DFT results

Crystal; Symmetry; Case; Functional; Remark; Result; lab value
Cu2NiZn; No. 123; biaxially strained by +1.6% in the (001) plane; DFT (PBEsol); -; calculated band gap 0.00 eV; -
CdHgS4Sn2; No. 156; -; PW91; doubtful: it relaxed to a cell whose proportions differ from the given one's by over 8%; formation energy -0.26 eV per atom; -
AgAl3; No. 187; -; DFT (PBEsol); doubtful; "density of states within about 0.2 eV of the Fermi level 0.435 states/eV per atom; mean Fermi velocity 8.128 10⁵ m/s"; -
IrRuSi4; No. 166; -; MACE-MPA-0 (machine-learned potential); -; volume 15.5 Å³ per atom; -
TaSiC2; R3m; on the lattice of TiSiC2; r2SCAN meta-GGA; -; "density of states within about 0.2 eV of the Fermi level 0.335 states/eV per atom; mean Fermi velocity 4.110 10⁵ m/s; shear modulus (Hill average) 106.1 GPa; Young's modulus (Hill average) 279.3 GPa; elastic constant C11 452.3 GPa; elastic constant C12 151.3 GPa"; -
SSe3Sn2; No. 10; biaxially strained by +3.6% in the (001) plane; HSE06@PBE; -; calculated band gap 0.68 eV; -
WVSn2S8; C2/m; +0.75% uniaxial strain along [010]; DFT (PBEsol); -; "density of states within about 0.4 eV of the Fermi level 0.470 states/eV per atom; energy relative to the unstrained cell 0.029 meV/atom; uniaxial stress, positive in tension 0.221 GPa"; -
AuCa2N; No. 225; -; DFT (PBE); doubtful: the gap is so narrow that the bands may be inverted; hole mass (harmonic mean over directions) 0.224 m_e; -
AlGe3V12; No. 47; -; DFT (PBE); -; "lattice constant a 4.770 Å; lattice constant b 4.786 Å; lattice constant c 9.539 Å"; -
C3Si2Zn2; No. 160; -; DFT (PBEsol); -; density of states within about 0.2 eV of the Fermi level 0.167 states/eV per atom; -
CoFe3MnPd3; No. 25; -; SevenNet-l3i5 (machine-learned potential); -; volume 13.5 Å³ per atom; -
33R-SiC; R3m; -1% uniaxial strain along [1-100]; DFT (PBE); -; calculated band gap 1.86 eV; unstrained SiC (33R, R3m): band gap = 3.0 eV (4.2 K)
CsCl-type GaRu; -; -; DFT (PBE); -; volume 13.9 Å³ per atom; volume = 13.64 Å³/atom (diffraction)
GeO3Sn; No. 38; -; DFT (PBE); -; "density 5.720 g/cm³; mean distance to the nearest neighbour 1.985 Å; lattice constant a 4.015 Å; lattice constant b 5.830 Å; lattice constant c 5.936 Å; mean distance from the Sn site to its 4 nearest neighbours 2.040 Å"; -
BiGe2SbTe5; No. 160; -; rVV10; -; formation energy -0.13 eV per atom; -
Ag2TaNbO6; R-3; -; DFT (PBE); -; hole mass (harmonic mean over directions) 1.740 m_e; -
L12 MnPt3; -; spin-polarized, FM; optB88-vdW; -; magnetic moment 1.07 μB per atom; MnPt3 (Pm-3m): net moment = 1.01 μB/atom (give or take 0.08, on a bulk sample)
MoS2; -; ultrathin sheet, +1.5% in-plane biaxial strain; DFT (PBE); -; electron affinity 4.52 eV; -
In3P2As; I-4m2; -; DFT-LDA; doubtful: the gap is so narrow that the bands may be inverted; hole mass (harmonic mean over directions) 0.055 m_e; -
AlGa2InO6; No. 146; -; HSE06 hybrid DFT; -; calculated smallest direct gap 4.625 eV; -
C7GeSi8; No. 156; -; SCAN; -; calculated band gap 0.00 eV; -
InGa2Al2P5; R3m; -; DFT (PBEsol); -; calculated band gap 1.12 eV; -
Bi6GaIn5; No. 115; -; DFT (PBEsol); -; formation energy -0.01 eV per atom; -
FeCo2PdNi4; P-4m2; -; MACE-MPA-0 (machine-learned potential); -; lowest optical phonon at the zone centre (negative if imaginary) 128.8 cm⁻¹; -